Calculated properties

At the r2SCAN+rVV10 level, Mg7Zn8AlOF31 (Cmm2) shows a net magnetization of 0.00 μ_B/atom.

According to r2SCAN+rVV10, Y9In3N2 (P-3m1, No. 164) has a Wulff shape elongation of 1, an equilibrium morphology flatness of 1.08, a surface area fraction of the dominant form on the equilibrium crystal shape of 35 %, a mean surface energy of the equilibrium morphology of 1.27 J m⁻², a nanoparticle formation energy (size 5 nm) of -0.695 eV atom⁻¹ and a Wulff crystal sphericity of 0.95.

At the r2SCAN+rVV10 level, rock salt CaO shows an atomic volume of 13.7 Å³ per atom. Measurements on it find a volume of 13.91 Å³/atom (diffraction).

According to r2SCAN+rVV10, Mg4W3Mo2N10H2 (P63/mmc) has a net magnetization of 0.00 μ_B/atom.

At the r²SCAN level, CdBe4Te5 (Pmn21) shows a mass density of 5.27 g/cc, a formation energy ΔEcp relative to the most competing phases of 40 meV/atom and an E_coh of 3.21 eV atom⁻¹.

At the r²SCAN level, VFeRuAl (P4/nmm) shows a shear modulus μ of 149 GPa and a modulus of elasticity of 371 GPa.

According to r2SCAN, Reuss's bound at 300 K, Ti2NbAu2B4 (P-3, No. 147) has a Reuss bulk modulus KR at 300 K (r2SCAN) of 188.4 GPa.

At the r²SCAN level, TiTa6V12WS38 (P1) shows a bulk modulus K of 39 GPa.

At the evGW0 from r2SCAN level, SrLaAlTiO6 (F-43m, No. 216) shows a lowest direct quasiparticle bandgap at the evGW₀ level of 5.42 eV.

According to G0W0 with spin-orbit coupling, Bi2Te3 (R-3m, No. 166) has a computed band gap of 0.32 eV. Measurements on Bi2Te3 (R-3m) find a band gap of 0.15 eV (rhombohedral tetradymite, spectroscopy).

According to r²SCAN, the (1 0 5) facet of Lu4Pd3 (I4/mmm, No. 139) has a work function Φ of 3.49 eV.

According to r2SCAN+U, SrLaCrO4 (I4mm, No. 107) has a largest atom-resolved magnetic moment of 2.32 Bohr magnetons, a magnetization of 0.00 T and a ferromagnetic stabilization energy relative to the lowest competing magnetic order of -86 meV per magnetic atom. In the lab, SrLaCrO4 (tetragonal K2NiF4-type layered perovskite, I4/mmm) shows an ordered moment of 2.25 μB (single crystal, for Cr, 4 K, single-crystal neutron diffraction).

At the r2SCAN+U level, LaNiO2(O2) (P-1) shows a bulk modulus K of 111 GPa.

At the r²SCAN level, Lu15IrO24 (C2) shows an E_f of -3.60 eV atom⁻¹.

At the HSE06+D3 level, W3MoSe8 (P-6m2) shows an atomic volume of 18.9 Å³ per atom.

At the r²SCAN level, the (0001) surface of Ca2Y3Ge3 (P63/mcm) shows a γ_surf of 0.83 J m⁻².

At the LDA level, CuAu3Al2 (Pmn21, No. 31) shows an atomic volume of 14.8 Å³ per atom.

According to r2SCAN+rVV10, Ag2BeSnTe4 (I-42m) has a net magnetization of 0.00 μ_B/atom.

According to r2SCAN+rVV10, LaBi26MnSe18S3 (R3) has an atomic volume of 30.4 Å³ per atom.

According to r²SCAN, LaMgSiPS6 (R3, No. 146) has a mass density of 2.80 g/cc, a formation energy ΔEcp relative to the most competing phases of 122 meV/atom and an E_coh of 4.34 eV atom⁻¹.

According to r²SCAN, the (3 3 1) facet of MgVRuIr (F-43m, No. 216) has a γ_surf of 2.66 J m⁻².

At the an estimate of Ce³⁺'s light (r2SCAN+U ΔSCF and a learned potential's force constants) level, Li3Ca2PN4 (P21/m, No. 11) (remark: in a strongly distorted host) shows an estimated Stokes shift of the Ce³⁺ emission of 0.55 eV and an estimated PL linewidth of each Ce(III) doublet component at T = 300 K of 309 meV.

At the DD-RSH-CAM with spin-orbit coupling level, LiBTeO5 (P21/c, No. 14) shows a computed smallest vertical gap relative to the band gap Eg, both from DD-RSH-CAM of 0.00 eV.

At the r²SCAN level, LiAlSi2As4 (Pmn21, No. 31) shows an E_f of -0.34 eV atom⁻¹.

According to r²SCAN, Ni3Cu2Be4In (P4/nmm, No. 129) has an atomic volume of 11.1 Å³ per atom.

According to r²SCAN, BaCu2Te2 (I4/mmm, No. 139) has a computed band gap of 0.41 eV.

At the r2SCAN+rVV10 level, Na12Cd6Te11 (Cm) shows a computed band gap of 1.64 eV.

At the r²SCAN level, Ba3Tb2O6 (P42/mnm) shows an atomic volume of 18.9 Å³ per atom.

At the a calculation of effective masses (r2SCAN on HSE06's structure, without spin-orbit coupling) level, Pb2HfSnO6 (R3, No. 146) shows an absolute CBM offset between spin channels of 0.00 eV, an interband spacing to the next-higher band at the electron band edge of 1.63 eV, a minimum splitting between the top two valence bands near the VBM of 0.31 eV, a lowest hole effective mass in any crystal direction of 1.24 m0, a hole effective mass in the heaviest direction of 1.30 m0 and an absolute VBM offset between spin channels of 0.00 eV.

According to r²SCAN, Ca9In10Si12O48 (F222, No. 22) has a shear modulus μ of 63 GPa and a modulus of elasticity of 164 GPa.

According to r2SCAN+rVV10, the (1 0 0) facet of CaYGaSe4 (Pnma, No. 62) has an ionization potential (IP) of 5.98 eV.

According to r²SCAN, Nb16InPbSi6C8 (P-6m2, No. 187) has an E_f of -0.51 eV atom⁻¹.